With PBEsol, we obtain for ordered SnS1.25Se0.75 [Cm, no. 8] (-3.6% uniaxial strain along [010]) an elastic strain energy of 7.892 meV atom⁻¹ and a tension-positive uniaxial stress of -2.938 GPa.
With PET-OMAD-S (machine-learned potential), we obtain for NaAu4Sb2 [R-3m, no. 166] an elastic constant C11 of 102.5 GPa, an elastic constant C12 of 75.01 GPa, an elastic constant C13 of 28.71 GPa, an elastic constant C33 of 29.77 GPa and an elastic constant C44 of 5.96 GPa.
Calculations on Mg4SnSiO8 [P3m1, no. 156] (+0.5% uniaxial strain along [0001]) with LDA yield an electron band mass of 0.42 mₑ.
With rev-vdW-DF2, we obtain for cubic perovskite LaScO3 [Pm-3m, no. 221] an atomic volume of 13 A^3/atom. In experiments on LaScO3 (Pnma), the volume is 13.31 Å³/atom (diffraction).
With r²SCAN, we obtain for ordered HgSe0.5Te0.5 [R3m, no. 160] a softest optical mode frequency at q = 0 (negative if unstable) of 17.17 cm^-1.
With PW91, we obtain for Fe3Ge [Pm-3m] an atomic volume of 12 A^3/atom. As measured, Fe3Ge (P63/mmc) has a volume of 12.21 Å³/atom (diffraction).
With PBEsol, we obtain for MgNi2O3 [P-3m1] (-3% biaxial strain in the (0001) plane, other dimensions held) a mean nearest-neighbor separation of 2.040 Å, a shortest Mg–neighbor distance in the first coordination shell of 2.034 Å and a longest Mg–neighbour distance in the first coordination sphere of 2.034 Å.
With PBE, we obtain for In2NP [R3m, no. 160] an atomic volume of 21 A^3/atom.
With HSEsol, we obtain for Ga3SbAs2 [I-4m2, no. 119] a calculated VBM–CBM gap of 0.5 eV.
Calculations on Co2AgCu2 [C2/m] (-2% uniaxial strain along [001]) with PBEsol yield an a-axis length of 7.926 Å, a b-axis length of 3.588 Å, a cell length c of 5.726 Å, a calculated density of 9.699 g cm⁻³, a mean nearest-neighbor separation of 2.508 Å and a shortest Co–neighbor distance in the first coordination shell of 2.477 Å.
Calculations on In2GaAl2P5 [Cm, no. 8] with HSE06@PBE yield a calculated VBM–CBM gap of 2.2 eV.
Calculations on rock-salt ZrC [Fm-3m, no. 225] with TPSS yield a density of states within about 0.2 eV of the Fermi energy of 0.151 states/eV per atom and a ⟨vF⟩ of 5.719 10⁵ m/s.
Calculations on cubic perovskite YAlO3 with optB88-vdW yield an electron band mass of 0.47 mₑ.
With rev-vdW-DF2, we obtain for PbSi3C2Ge2 [P3m1, no. 156] an atomic volume of 17 A^3/atom.
With PBE0, we obtain for Sn2GeSiO8 [Pmmm, no. 47] (+1.5% shear strain between [010] and [100]) a calculated VBM–CBM gap of 3.7 eV.
With PBEsol, we obtain for alpha-Ti [P6_3/mmc, no. 194] (+1.6% biaxial strain in the (0001) plane) (remark: without LO-TO splitting) a highest optical phonon frequency at Γ of 209 cm^-1.
With PBE, we obtain for HfWMo2N4 [P2/m] a density of states within about 0.2 eV of the Fermi energy of 0.452 states/eV per atom.
With PBE+D3, we obtain for GaBSb2 [R3m, no. 160] (on the lattice of InBSb2) a calculated VBM–CBM gap of 0.0 eV.
With PBE+U, we obtain for Mn2Cu5O6 [P-31m, no. 162] an a-axis length of 5.405 Å and a cell length c of 5.717 Å.
With PBEsol, we obtain for NbRuCo [Imma, no. 74] (+2% biaxial strain in the (100) plane) a longest Co–neighbour distance in the first coordination sphere of 2.468 Å and a lattice strain Δd/d0 of the (100) planes of -1.733 %.
Calculations on MgCo3Ge2O8 [P-3m1, no. 164] with PBE+U yield a largest atomic spin magnetic moment of 2.710 μ_B.
Calculations on Ge3Si11 [Imm2, no. 44] (at 1.5 GPa) with PBEsol yield an electron band mass of 0.28 mₑ.
With PBEsol, we obtain for ordered Al0.75Ga0.25N [Pm-3m, no. 221] (remark: without LO-TO splitting) a highest optical phonon frequency at Γ of 676 cm^-1.
Calculations on Nb2Mo2Se5Te3 [P3m1, no. 156] with optB88-vdW (remark: doubtful: it includes the strain energy of another functional's geometry) yield a formation energy from the elements of -0.5 eV/atom.